Calculated properties

With r2SCAN+rVV10, we obtain for SrCI in C2/m, No. 12 a strontium electric field gradient (Vzz) of -0.56 ×10²¹ V/m², a Sr quadrupolar asymmetry parameter ηQ of 0.42, an unsigned quadrupole coupling constant (QCC) of Sr of 4.14 MHz, a highest pure quadrupole resonance frequency of strontium of 0.680 MHz, a carbon electric field gradient (Vzz) of -6.74 ×10²¹ V/m² and a C quadrupolar asymmetry parameter ηQ of 0.04.
Experimentally, CaMn2Sb2 (P-3m1) has a bulk modulus of 42 GPa (single crystal, single-crystal XRD in a diamond anvil cell below 5.4 GPa). Calculations on CaMn₂Sb₂ in P3̄m1, No. 164 with r2SCAN+rVV10 yield a B0 of 48 GPa.